{"compound": "MgS", "space_group": "#136", "method": "HSE06+BSE", "refractive index at 589 nm with excitons": 2.235, "lab value": "MgS (Fm-3m): refractive index = 2.271 (at 589 nm, 298 K)"}
{"compound": "Al4CdZnO8", "space_group": "#12", "method": "HSE06+BSE", "refractive index at 589 nm with excitons": 1.858}
{"compound": "ZnMg3O4", "space_group": "#123", "method": "HSE06+BSE", "refractive index at 589 nm with excitons": 1.899}
{"compound": "GaInO3", "space_group": "#161", "system": "+1.5% biaxial strain in the (0001) plane", "method": "HSE06+BSE", "refractive index at 589 nm with excitons": 2.143}
{"compound": "Ba2NaKBr6", "space_group": "#146", "system": "+0.75% biaxial strain in the (0001) plane", "method": "G0W0+BSE", "refractive index at 589 nm with excitons": 1.740}
{"compound": "SnBaF4", "space_group": "#123", "method": "HSE06+BSE", "refractive index at 589 nm with excitons": 1.959}
{"compound": "SbAsO4", "space_group": "#88", "method": "HSE06+BSE", "refractive index at 589 nm with excitons": 2.566}
{"compound": "BN", "space_group": "F-43m", "system": "-0.5% uniaxial strain along [111]", "method": "HSE06+BSE", "refractive index at 589 nm with excitons": 2.241, "lab value": "unstrained BN (zincblende, F-43m): refractive index = 2.117 (visible range)"}
{"compound": "SrAl2O4", "space_group": "P6322", "system": "on the lattice of BaAl2O4", "method": "HSE06+BSE", "refractive index at 589 nm with excitons": 1.759, "lab value": "unstrained SrAl2O4 (P21): refractive index = 1.649 (at 589 nm, least principal value)"}
{"compound": "InCsSe2", "space_group": "#15", "method": "G0W0+BSE", "refractive index at 589 nm with excitons": 2.201}
{"compound": "Mg5CaSe6", "space_group": "#12", "system": "at 2 GPa", "method": "HSE06+BSE", "refractive index at 589 nm with excitons": 2.673}
{"compound": "gamma-TeO2", "system": "-1.2% uniaxial strain along [100]", "method": "HSE06+BSE", "refractive index at 589 nm with excitons": 2.417, "lab value": "unstrained TeO2 (phase not stated): refractive index = 2.26 (single crystal, at 630 nm, anomalous Bragg diffraction geometry)"}
{"compound": "CaSr5O6", "space_group": "#12", "method": "HSE06+BSE", "refractive index at 589 nm with excitons": 2.000}
{"compound": "AlBN2", "space_group": "#156", "system": "at 10 GPa", "method": "HSE06+BSE", "refractive index at 589 nm with excitons": 2.306}
{"compound": "MgAs2O6", "space_group": "P-31m", "system": "-0.8% uniaxial strain along [11-20]", "method": "HSE06+BSE", "refractive index at 589 nm with excitons": 1.909}
{"compound": "CN", "space_group": "#58", "system": "+2.4% biaxial strain in the (010) plane", "method": "HSE06+BSE", "refractive index at 589 nm with excitons": 2.287, "lab value": "CN (Pbca): refractive index = 1.462 (film, at 670 nm, 100 K, two-laser interferometry)"}
{"compound": "TlCdFBr2", "space_group": "P21/m", "system": "+1% biaxial strain in the (001) plane, other dimensions held", "method": "HSE06+BSE", "refractive index at 589 nm with excitons": 2.240}
{"compound": "LiBSiS4", "space_group": "#82", "method": "HSE06+BSE", "refractive index at 589 nm with excitons": 2.531}
{"compound": "AlSiCN", "space_group": "#156", "method": "HSE06+BSE", "refractive index at 589 nm with excitons": 2.501}
{"compound": "4H-SiC", "space_group": "#186", "system": "-1% biaxial strain in the (11-20) plane", "method": "HSE06+BSE", "refractive index at 589 nm with excitons": 2.685, "lab value": "unstrained SiC (4H, P63mc): refractive index = 2.7"}
{"compound": "zinc-blende BeSe", "system": "-0.5% biaxial strain in the (001) plane", "method": "HSE06+BSE", "refractive index at 589 nm with excitons": 2.637}
{"compound": "Ba2MgF6", "space_group": "I4/mmm", "system": "+1.5% biaxial strain in the (001) plane", "method": "HSE06+BSE", "refractive index at 589 nm with excitons": 1.619}
{"compound": "Al2GaN3", "space_group": "#44", "method": "HSE06+BSE", "refractive index at 589 nm with excitons": 2.291, "lab value": "Al2GaN3 (alloy, P63mc): refractive index = 2.174 (film, in the basal plane, prism coupling at 632.8 nm)"}
{"compound": "InAl2N3", "space_group": "P-3m1", "system": "-0.8% uniaxial strain along [11-20]", "method": "HSE06+BSE", "refractive index at 589 nm with excitons": 2.494}
{"compound": "ThLi2Rb2O4", "space_group": "#12", "method": "HSE06+BSE", "refractive index at 589 nm with excitons": 1.913}
{"compound": "CsInS2", "space_group": "C2/c", "method": "HSE06+BSE", "refractive index at 589 nm with excitons": 2.210}
{"compound": "rock-salt MgSe", "space_group": "Fm-3m", "system": "-4.5% uniaxial strain along [111]", "method": "HSE06+BSE", "refractive index at 589 nm with excitons": 2.765, "lab value": "unstrained MgSe (rock salt, Fm-3m): refractive index = 2.44 (at 589 nm)"}
{"compound": "ZnMgO2", "space_group": "#129", "system": "4 + 4 superlattice", "method": "G0W0+BSE", "refractive index at 589 nm with excitons": 1.889}
{"compound": "NaHS", "space_group": "#87", "system": "-2.4% biaxial strain in the (001) plane", "method": "G0W0+BSE", "refractive index at 589 nm with excitons": 2.015}
{"compound": "BaCaSe2", "space_group": "#166", "method": "HSE06+BSE", "refractive index at 589 nm with excitons": 2.607}
{"compound": "MgCa3O4", "space_group": "P-43m", "method": "HSE06+BSE", "refractive index at 589 nm with excitons": 1.933}
{"compound": "LaAuO2", "space_group": "P63/mmc", "method": "HSE06+BSE", "refractive index at 589 nm with excitons": 2.385}